DFT results

Crystal, Space group, experiment, Method, Remark, Calculated bandgap [eV]
Bi6FeNb3O18, "P1, No. 1", -, DFT-HSE06, -, 3.64
Pd2InSe3, P-3m1, -, DFT-HSE06, -, 0.00
O20Sn9Ti, "C2/m, No. 12", -, DFT-HSE06, -, 3.34
CaGe4O9, C2, -, DFT-HSE06, -, 5.18
MgBe2Te3, Cmc21, -, DD-r2SCANH with spin-orbit coupling, -, 3.34
BaCdFP, "P4/nmm, No. 129", -, DFT-HSE06, -, 1.87
OsTe2Th3, "Pnma, No. 62", -, DFT-HSE06, -, 0.00
In2Ge2O7, Fd-3m, In2Ge2O7 (C2/m): band gap = 4.43 eV, DFT-HSE06, -, 3.06
hexagonal InO3Y, "P6_3cm, No. 185", "band gap = 3.8 eV (powder, diffuse reflectance edge)", r2SCANh, -, 3.44
O4SnV, "Cmmm, No. 65", -, DFT-HSE06, -, 2.74
Li3PS4, "I-42m, No. 121", -, DFT-HSE06, -, 4.04
Li3O4Sb, "P2/c, No. 13", -, r2SCANh, -, 5.11
AgAlCdTe3, "Cm, No. 8", -, HSEsol, -, 1.30
AgCd2InSe4, Pmn21, -, DFT-HSE06, -, 1.29
LaZnSbO, P4/nmm, -, DFT-r2SCAN, without spin-orbit coupling, 0.20
Ca2KNb3O10, "P2_1/m, No. 11", optical gap = 3.5 eV (at an unstated temperature), DFT-HSE06, -, 3.50
chalcopyrite CdP2Sn, -, band gap = 1.15 eV (chalcopyrite), DD-r2SCANH with spin-orbit coupling, -, 1.20
La2SrTe4, "I-42d, No. 122", -, DFT-HSE06, -, 1.92
Ga3O7SmSr, "Cmm2, No. 35", -, DFT-HSE06, 4f levels left out, 4.98
CuHfSe3Tl, "Cmcm, No. 63", -, DFT-HSE06, -, 1.24
SrCa(O2)2, C2, -, DFT-HSE06, -, 5.10
FLi4O4V, "P2_1, No. 4", -, DFT-HSE06, -, 5.87
HgZnSeS, R3m, -, G0W0 with spin-orbit coupling, -, 0.55
RuAsTe, P21/c, -, DFT-r2SCAN, -, 1.08